First-principles data

[PBEsol] monoclinic BaSrTi2O6 (space group Cm), +0.5% uniaxial deformation along [100]: lattice constant a = 5.622 Å, lattice constant b = 5.589 Å, lattice constant c = 7.860 Å, density = 5.602 g/cm³, mean distance to the nearest neighbour = 2.057 Å, shortest distance from Sr to its first shell of neighbours = 2.674 Å
[LDA] monoclinic VSn2NbSe8 (space group P2/m), using the VSn2NbS8 cell parameters: density of states within about 0.4 eV of the Fermi level = 0.411 states/eV per atom, spin polarisation near the Fermi level = 17.64 %, largest spin moment on one atom = 0.993 μB
[PBE] orthorhombic Pb2TiVO6 (space group Pmm2) (remark: doubtful: it includes the strain energy of another functional's geometry): energy of formation = -2.02 eV/atom
[PET-OMAD-S (machine-learned potential)] monoclinic Ga5AlN6 (space group Cm), -2.4% biaxial strain parallel to (001): energy relative to the unstrained cell = 17.47 meV/atom, mean in-plane stress, positive in tension = -10.74 GPa
[PBE] monoclinic ZnWO4, sheared by +1.5% between the [100] and [010] axes: mean distance to the nearest neighbour = 1.891 Å, shortest distance from Zn to its first shell of neighbours = 2.061 Å, longest distance from Zn to its first shell of neighbours = 2.298 Å
[PBE] monoclinic In2AlGaO6 (space group Cm), +1.5% biaxial strain parallel to (001), zero out-of-plane strain: calculated smallest direct gap = 1.869 eV
[r2SCAN+D4] trigonal InGaSSe (space group P3m1) (remark: without LO-TO splitting): top optical phonon = 313 cm-1
[HSEsol] CrI3, sheet: largest spin moment on one atom = 3.156 μB
[PBEsol] MnP-type FeAs, -0.8% biaxial strain parallel to (001) (remark: doubtful): density of states within about 0.2 eV of the Fermi level = 0.328 states/eV per atom
[r2SCAN] orthorhombic HfTiO4 (space group Pmc21), -1.5% biaxial strain parallel to (100): hole mass (harmonic mean over directions) = 3.992 m_e, energy relative to the unstrained cell = 1.269 meV/atom, mean in-plane stress, positive in tension = -0.618 GPa
[PET-OMat-S (machine-learned potential)] Fe2Co2BC (space group Pm): bulk modulus = 216 GPa
[MACE-MPA-0 (machine-learned potential)] monoclinic Li4GeCO6 (space group C2): lowest optical phonon at the zone centre (negative if imaginary) = -78.03 cm⁻¹
[PBEsol] tetragonal Mg2InSbO2 (space group I4/mmm), at 4 GPa: density of states within about 0.2 eV of the Fermi level = 0.154 states/eV per atom
[PBE] cubic CoMo (space group Pm-3m), using the WMo cell parameters: density of states within about 0.2 eV of the Fermi level = 1.242 states/eV per atom, spin polarisation near the Fermi level = 0.91 %, largest spin moment on one atom = 1.713 μB
[PBE] CoGa2O4 (space group Fd-3m), +1% uniaxial strain along [110]: net moment = 0.00 μB/atom
[revPBE] IrNi7Si4 (space group P-3m1): energy of formation = -0.46 eV/atom
[LAK] rhombohedral Hf2Ti2VN5 (space group R-3m), -4.5% uniaxial deformation along [11-20]: density of states within about 0.2 eV of the Fermi level = 0.436 states/eV per atom, energy relative to the unstrained cell = 29.84 meV/atom, uniaxial stress, positive in tension = -21.17 GPa
[SevenNet-l3i5 (machine-learned potential)] D019 Ti3Ga: volume = 16.3 Å³/atom; vs experiment: volume = 16.54 Å³/atom (diffraction)
[LDA] cubic Ta4GeC3 (space group P-43m), +1.5% uniaxial deformation along [001] (remark: without LO-TO splitting): top optical phonon = 696 cm-1
[PBEsol+D3] β-Ga2O3 (space group C2/m): calculated smallest direct gap = 2.248 eV; vs experiment: smallest direct gap = 4.9 eV (β, ARPES)
[LDA] rhombohedral Mg2TiGeO6 (space group R3), +0.5% uniaxial deformation along [0001]: lattice constant a = 4.968 Å, lattice constant c = 13.68 Å, density = 4.517 g/cm³, mean distance to the nearest neighbour = 1.890 Å, shortest distance from Mg to its first shell of neighbours = 2.016 Å, longest distance from Mg to its first shell of neighbours = 2.149 Å
[PBE] tetragonal MgLu2TiO6 (space group P4/mmm), using the MgLa2TiO6 cell parameters: mean electron mass = 0.60 m_e
[PBEsol] monoclinic KY2AgO4 (space group C2/m), -2.4% biaxial strain parallel to (010), zero out-of-plane strain: energy relative to the unstrained cell = 13.44 meV/atom, mean in-plane stress, positive in tension = -6.110 GPa
[PBE] trigonal InGa2BSb4 (space group P3m1): calculated band gap = 0.00 eV
[GFN1-xTB (tight binding)] monoclinic In6P4SbAs (space group Cm) (remark: without LO-TO splitting): top optical phonon = 339 cm-1
[PBE] MoNb (space group P4/mmm) (remark: doubtful): density of states within about 0.2 eV of the Fermi level = 0.675 states/eV per atom, mean Fermi velocity = 6.991 10⁵ m/s
[revPBE] tetragonal SrCaRu2O6 (space group P4/mmm), at 12 GPa (remark: doubtful): net moment = 0.34 μB/atom
[PBE] trigonal AgCoNiAl3 (space group P3m1): energy of formation = -0.35 eV/atom
[PBEsol] monoclinic CdZn3S3Se (space group Pm), +1.5% biaxial strain parallel to (001): lowest optical phonon at the zone centre (negative if imaginary) = 50.67 cm⁻¹, mean electronic relative permittivity = 6.428, long-wavelength refractive index (mean over directions) = 2.535
[PW91] monoclinic Mg3Zn5Te8 (space group Pm) (remark: doubtful: it includes the strain energy of another functional's geometry): energy of formation = -0.62 eV/atom
[PBE] Ga4Al4N5P3 (space group Pm), -1.5% uniaxial strain along [001]: energy relative to the unstrained cell = 2.049 meV/atom, uniaxial stress, positive in tension = -3.030 GPa
[PET-MAD-S 1.6+D3(BJ) (machine-learned potential)] cubic AlN (space group Fm-3m), -3% biaxial strain parallel to (001), zero out-of-plane strain: energy relative to the unstrained cell = 29.70 meV/atom, mean in-plane stress, positive in tension = -21.44 GPa